DFT results

Pt4Pd2GeSi2 (space group Immm), +1.5% uniaxial strain along [010] by r2SCAN => lattice constant a 3.908 Å, lattice constant b 4.021 Å, lattice constant c 18.17 Å, density 13.05 g/cm³, mean distance to the nearest neighbour 2.467 Å, shortest distance from Ge to its first shell of neighbours 2.529 Å
AlGa3O6 (space group R3) by r2SCAN => mean electron mass 0.30 electron masses
In5GaTe2Se4 (space group P3m1), +1.5% uniaxial strain along [11-20], other dimensions held by PBE+D3(BJ) (remark: doubtful: the gap is so narrow that the bands may be crossed or inverted) => calculated smallest direct gap 0.180 eV
ordered HgS0.5Se0.5 (space group P3m1) by SevenNet-0 (machine-learned potential) => shear modulus (Hill average) 10.47 GPa, Young's modulus (Hill average) 29.11 GPa, elastic constant C11 59.26 GPa, elastic constant C12 39.47 GPa, elastic constant C13 32.82 GPa, elastic constant C33 69.47 GPa
SnSi2CGe2 (space group Imm2), -1.2% biaxial strain in the (001) plane by PBEsol => density of states within about 0.2 eV of the Fermi level 0.245 states/eV per atom, energy relative to the unstrained cell 2.283 meV/atom, mean in-plane stress, positive in tension -1.573 GPa
Co6PdNi (space group Pm), -4.5% biaxial strain in the (001) plane by PBEsol => lattice constant a 4.138 Å, lattice constant b 2.388 Å, lattice constant c 8.447 Å, density 10.46 g/cm³, mean distance to the nearest neighbour 2.378 Å, shortest distance from Co to its first shell of neighbours 2.367 Å
MgGeN2 (space group R3m) by PBEsol => bulk modulus 140 GPa
trigonal Cs3Sb2Br9 (space group P-3m1) by MACE-MPA-0+D3(BJ) (machine-learned potential) (remark: without LO-TO splitting) => top optical phonon 213 cm⁻¹ [experimental value: highest zone-centre phonon 210 cm⁻¹ (layered vacancy-ordered perovskite, powder, 300 K, Raman spectroscopy)]
Na2MnNiO4 (space group I-4m2) by PBEsol => net moment 0.4 μB per atom
ZrWSe4 (space group P2/m) by WC => density of states within about 0.2 eV of the Fermi level 0.541 states/eV per atom
chalcopyrite AgInS2, -1% biaxial strain in the (110) plane by PBEsol => volume 24 Å³ per atom [experimental value: unstrained AgInS2 (I-42d): volume 24.16 Å³/atom (diffraction)]
HfZn3 (space group Pm-3m) by r2SCAN+rVV10 => volume 16 Å³ per atom